- KLaTiO4 in P4/nmm, at 2.5 GPa: B3LYP calculated direct gap Eg,dir 4.535 eV [measured: KLaTiO4 (P4/nmm) at ambient pressure: band gap 4.09 eV (powder)]
- cubic Sn2ScTaO6 (tin scandium tantalum oxide) in Fm-3m, #225, at 20 GPa: r2SCAN me* 0.25 m_0
- SnZnSSe, 2D slab, +2% uniaxial strain in its plane, at right angles to a shortest lattice vector, other dimensions held: PBEsol (remark: doubtful) electron affinity (EA) 4.7 eV
- orthorhombic SnGeO2S2 in Cmmm, #65, at 16 GPa: r2SCAN+rVV10 (remark: doubtful) electronic density of states near the Fermi level (within about 0.2 eV) 0.031 states/eV per atom
- orthorhombic SrPbHfTiO6 in Pmm2, #25: PET-MAD-S 1.6 (machine-learned potential) V/N 13 A^3/atom
- ScIn2AlN4 in C2: PET-OMat-S (machine-learned potential) formation enthalpy -0.5 eV per atom
- orthorhombic RbScHf2O6 (rubidium scandium hafnium oxide) in Amm2, #38: r2SCAN formation enthalpy -3.4 eV per atom
- rhombohedral Bi2FeAlO6 (bismuth iron aluminum oxide) in R3, #146, +1.2% uniaxial strain along [1-100]: PBE (remark: not the ground state) length of lattice vector c 13.88 angstrom, calculated density 8.002 g cm⁻³, mean nearest-neighbor separation 2.001 angstrom, min. Bi–1NN distance 2.259 angstrom, longest Bi bond length in the first coordination shell 2.589 angstrom, mean lateral strain ε_lat -0.378 %
- Sn3STe2 in P3m1, P3m1 order with 17% unlike pairs: PBE V/N 30 A^3/atom
- tetragonal NaYVO4 (sodium yttrium vanadium oxide) in I4mm, #107: PBE formation enthalpy -2.6 eV per atom
- rhombohedral Pb2CGe in R3m, #160: PW91 calculated energy gap 0.0 eV
- rhombohedral Zr3Ge3N8 in R3, #146: SevenNet-0 (machine-learned potential) incompressibility 144 GPa
- monoclinic Sn3GeO8 in P2, #3, +1% uniaxial strain along [010]: rSCAN calculated direct gap Eg,dir 2.049 eV
- NiAs-type SnCu in P63/mmc, #194, -0.5% uniaxial strain along [0001]: PET-MAD-S 1.6 (machine-learned potential) lowest optical phonon frequency at Γ (imaginary shown as negative) 102.0 cm-1
- orthorhombic In3P2Sb in Imm2, #44, +6.75% shear strain between [010] and [100]: PBEsol E_strained − E_unstrained 7.133 meV per atom, shearing stress 1.202 GPa
- orthorhombic TiCr2Ge6 (titanium chromium germanide) in C222, #21: PBE calculated density 7.282 g cm⁻³, mean nearest-neighbor separation 2.592 angstrom, lattice parameter a 4.829 angstrom, b 8.318 angstrom, length of lattice vector c 6.672 angstrom, mean radius of the first coordination shell around the germanium site 2.834 angstrom
- BaGd in Pm-3m, -2% biaxial strain in the (001) plane: PBE mean Fermi velocity ⟨vF⟩ 1.889 10⁵ m/s, largest on-site spin moment 7.133 μ_B
- tetragonal GeSi9 in I-4m2, #119: PET-OMAD-S (machine-learned potential) (remark: without LO-TO splitting) highest Γ-point phonon frequency 499 cm-1
- IrCu in Pm-3m: PW91 (remark: doubtful: it includes the strain energy of another functional's geometry) total energy with respect to the C2/m structure -150.4 meV per atom
- tetragonal CdSnMgO3 (cadmium tin magnesium oxide) in P4mm, #99, at 2 GPa: CHGNet 0.3.0+D3(BJ) (machine-learned potential) V/N 13 A^3/atom
- tetragonal Au2ZnGeS4 in I-42m, #121, at 3 GPa: PBEsol V/N 20 A^3/atom
- Ta3NbCo8 in R3m, spins ferromagnetic: r2SCAN (remark: doubtful: it includes the strain energy of another functional's geometry) formation enthalpy -0.1 eV per atom
- monoclinic Ir-Co compound IrCo5 in C2/m, #12: LDA (VWN) total magnetic moment per atom 1.2 Bohr magnetons per atom
- trigonal CdZn5S4Se2 in P3m1, #156: Stillinger-Weber (force field) incompressibility 81 GPa
- ceria (cerium(IV) oxide) in Fm-3m, #225: r2SCAN lattice parameter a 5.435 angstrom, calculated density 7.121 g cm⁻³, mean nearest-neighbor separation 2.353 angstrom [measured: a = 5.411 Å (fluorite, powder, after six TPR/OSC redox cycles, XRD), density 7.3 g/cm³ (given as specific gravity)]
- hexagonal Mg3MnAl9Si5 (magnesium manganese aluminum silicide) in P-62m, #189: PBE V/N 17 A^3/atom
- cubic Li3MoI6 (lithium molybdenum iodide) in Fm-3m, #225, at 15 GPa: WC calculated energy gap 0.0 eV
- monoclinic CaMn4O7 (calcium manganese oxide) in C2/c, #15: PBE+U V/N 15 A^3/atom
- rhombohedral Fe-Co-Ni compound FeCoNi2 in R-3m, #166, -1% biaxial strain in the (0001) plane: r2SCAN total magnetic moment per atom 1.5 Bohr magnetons per atom
- orthorhombic Ga4P3As in Amm2, #38, +2.25% uniaxial strain along [100]: LDA V/N 20 A^3/atom
- simple cubic elemental tin: PET-OMat-S (machine-learned potential) G_Hill 15.31 GPa, Young's modulus (Voigt–Reuss–Hill average) 41.42 GPa, highest zone-center phonon frequency of the computed cell 110.2 cm-1 [measured: Sn (I41/amd): shear modulus 18 GPa (cast), Young's modulus 55 GPa (polycrystal, rolled)]
- LiInS2 in Pna21, +1.5% shear strain between [100] and [010]: HSE06@PBE calculated energy gap 3.1 eV [measured: unstrained LiInS2 (orthorhombic, Pna21): band gap 3.57 eV (direct)]